Simulation summary

Crystal  Space group  System  Theory  Remark  Result  experimental value
defect chalcopyrite cadmium gallium telluride  I-4  under uniaxial strain of +1.5% in the [001] direction  SevenNet-0 (machine-learned potential)  -  total energy per atom referenced to zero strain 0.439 meV atom⁻¹; σ (uniaxial, tension positive) 0.282 GPa  -
intermetallic La7Fe4Ni12  I-42m  -  PBE  -  maximum atom-resolved spin moment 2.270 μ_B  -
anatase TiO2  I41/amd  +2% biaxial strain in the (001) plane  PBEsol  without LO-TO splitting  top zone-centre optical mode 573 cm⁻¹  unstrained TiO2 (anatase, I41/amd): highest zone-centre phonon = 639 cm⁻¹ (powder, Raman)
gallium aluminum nitride (GaAlN2)  P3m1  -  HSE06@PBE  -  calculated Eg (direct) 4.219 eV  -